First-principles data

crystal, symmetry, case, method, remark, result, experiment
Si3As3N, "P63/m, no. 176", -, PBE+D3, doubtful: it includes the strain energy of another functional's geometry, energy of formation -0.02 eV per atom, -
TaMoCN, "P3m1, no. 156", "(11-20) surface, 4.4 Å slab", revPBE, doubtful, density of states at the Fermi level 0.377 states/eV per atom, -
tetragonal scheelite BiVO4, "I41/a, no. 88", -, PET-MAD-S 1.6 (machine-learned potential), -, volume 12.7 Å³ per atom, BiVO4 (Pbcn): volume = 13.46 Å³/atom (diffraction)
Sn4HfGe3N8, "Pm, no. 6", -, optB88-vdW, -, mean electron mass 0.60 electron masses, -